Calculated properties

compound & space group & case & functional & remark & result & measured \\
\hline
tetragonal InN4Sc2Y(100) surface & I4/mmm & 11.6 Å thick & RPBE & - & electron affinity 2.38 eV & - \\
trigonal Al3GaIn2N6 & P31m & - & PET-OMAD-S (machine-learned potential) & - & volume 12.2 Å³/atom & - \\
hexagonal AuCuSn2 & P-6m2 & Bi atom occupying a Sn lattice site (next to 6 Au), 1/16 substitution & DFT-r2SCAN & - & density of states within about 0.4 eV of the Fermi level 0.319 states/eV per atom & - \\
monoclinic Ge2Si5Sn & Cm & - & SCAN & doubtful: it includes the strain energy of another functional's geometry & energy of mixing from Sn3Si5 and Ge3Si5 in the Cm structure 19.67 meV/atom & - \\
orthorhombic NbSi4Ti & Amm2 & neutral Ti vacancy, 30-atom cell, μi = μi(pure element) & DFT-PBEsol & - & defect formation energy 2.18 eV & - \\
orthorhombic Br2Pb & Cmce & free-standing 2D crystal, 1-layer & r2SCAN+rVV10 & - & calculated band gap 3.26 eV & bulk Br2Pb (Pnma): optical gap = 3.93 eV (8 K, two-photon excitation spectroscopy) \\
alpha-N4Si3 & P31c & S atom occupying a N lattice site (site 2 of 4), 1/16 substitution & RPBE & - & net spin moment of the cell 0.997 μB; largest spin moment on one atom 0.169 μB & - \\
LiI & - & (110) film, about 10 Å thick, with Na for the outermost Li & DFT (LDA) & - & ionization energy 5.28 eV & - \\